DFT results

Crystal & Space group & Case & Method & Remark & Calculated min. direct gap [eV] & expt. \\
\hline
Mn2SiO4 & Pnma & - & HSE06 & - & 3.78 & - \\
spinel HgIn₂S₄ & - & - & vdW-DF-cx & - & 0.69 & smallest direct gap = 1.75 eV (optical reflection) \\
OsSb₂ & Pnnm & single point on the r2SCAN geometry & G0W0 from r2SCAN, plus r2SCAN's shift by spin-orbit coupling & - & 1.05 & - \\
α-SnSe & - & lattice parameters and atomic positions from r2SCAN+rVV10 & an optimally tuned hybrid with spin-orbit coupling & - & 1.33 & smallest direct gap = 1.07 eV (orthorhombic (GeS-type, Pnma), single crystal, 20 K, photoreflectance) \\
CsSnI₃ & Pnma & lattice parameters and atomic positions from r2SCAN+rVV10 & HSE06 & it relaxed far from the starting structure & 1.06 & - \\
TbIG (Tb₃Fe₅O₁₂) & - & - & HSE06+D3 & 4f levels left out & 3.28 & - \\
2H-WSe₂ & - & - & r²SCAN & - & 1.59 & smallest direct gap = 1.69 eV (as the energy of the A exciton, extrapolated to 0 K, by reflectance contrast spectroscopy, on a flake 20 nm thick) \\
gamma-Ag2WO4 & Fd-3m & - & r2SCAN+D4 & - & 2.11 & band gap = 3.21 eV (powder, diffuse reflectance) \\
CeRu4P12 & Im-3 & - & r2SCANh & - & 0.59 & optical gap = 0.2 eV (filled skutterudite, optical) \\
NaGe₃P₃ & Pmc2₁ & single point on the r2SCAN geometry & B3LYP & - & 2.55 & - \\
perovskite GdMnO₃ & - & - & B3LYP & - & 2.57 & - \\
NaSb & P2₁/c & lattice parameters and atomic positions from r2SCAN+rVV10 & G0W0 from r2SCAN & - & 1.35 & band gap = 0.82 eV \\
Pb3Bi(PO4)3 & Cc & on the r2SCAN structure & G0W0 from r2SCAN & - & 6.07 & - \\
VMoO₅ & P4/n & at the r2SCAN+U+rVV10 geometry & LAK & - & 1.49 & optical gap = 0.9 eV (direct allowed extrapolation, lower of two edges, photoacoustic spectroscopy) \\
orthorhombic SnS & Pnma & - & HSE06, corrected for spin-orbit coupling & - & 1.63 & smallest direct gap = 1.39 eV (alpha-SnS, orthorhombic Pnma, single crystal, 27 K, spectroscopic ellipsometry) \\
LiCaAlF₆ (LiCAF) & - & - & vdW-DF2 & - & 7.50 & band gap = 12.65 eV (single crystal, synchrotron VUV reflection and luminescence excitation spectra) \\